Simulation summary

When unstrained CaSO4 (Cmcm) is measured, the refractive index is 1.57 (anhydrous). When unstrained CaSO4 (anhydrite, Cmcm) is measured, the electronic permittivity is 2.5 (polycrystal, at optical frequencies). We ran PBEsol on anhydrite (CaSO<sub>4</sub>) (-4.5% isotropic strain within the (010) plane) and found that its lowest optical phonon frequency at Γ (imaginary shown as negative) is 33.61 cm^-1, its average high-frequency dielectric constant is 2.833 and its orientationally averaged refractive index in the long-wavelength limit is 1.683. When Pb<sub>3</sub>SnO<sub>4</sub> (I4mm) is calculated with GW (G0W0@PBE), the calculated band gap is 1.33 eV. Experimentally, GaP (F-43m) has a bulk modulus of 89.3 GPa. We ran LDA on wurtzite GaP and found that its B<sub>0</sub> is 90 GPa. We ran PBE0 on Al<sub>2</sub>AsSb (R3m) (uniaxial [11-20] strain of +3%) and found that its calculated minimum direct band gap is 1.508 eV. In the lab, unstrained WMgSr2O6 (I4/m) shows an optical gap of 3.6 eV (at room temperature, from the onset of optical absorption). When WMgSr<sub>2</sub>O<sub>6</sub> (I4/m) (+2% isotropic strain within the (001) plane) is calculated with HSE06@PBE, the calculated band gap is 4.73 eV. Experiment gives unstrained LaCo5 (CaCu5 type, P6/mmm) a saturation moment per atom of 1.18 μB. When CaCu5-type LaCo5 (P6/mmm) (+1% uniaxial strain along [1-100]) is calculated with PBEsol, the net spin moment is 1.14 μB per atom. We ran PW91 on InCrO3 (Pna21) (+1.6% biaxial strain in the (100) plane) and found that its net spin moment is 0.60 μB per atom. We ran WC on Ni<sub>6</sub>PtMn (P4/mmm) and found that its net spin moment is 0.92 μB per atom. When ZrO2 (Fm-3m) is measured, the band gap is 5.8 eV (cubic fluorite, indirect). We ran GW (G0W0@PBEsol) on cubic ZrO<sub>2</sub> (Fm-3m) and found that its calculated band gap is 4.88 eV. We ran PBEsol on a sheet of HfZrN2Br2 (+6% uniaxial strain in its plane, at right angles to a shortest lattice vector) and found that its ionization potential (IP) is 6.31 eV. We ran PBEsol on GaBN<sub>2</sub> (R3m) (20 GPa) (remark: without LO-TO splitting) and found that its maximum zone-center phonon frequency (no LO-TO splitting) is 1141 cm^-1. When rhombohedral Al<sub>4</sub>C<sub>3</sub> (+1.5% isotropic strain within the (0001) plane) is calculated with CHGNet 0.3.0 (machine-learned potential), the lowest optical phonon frequency at Γ (imaginary shown as negative) is 129.6 cm^-1.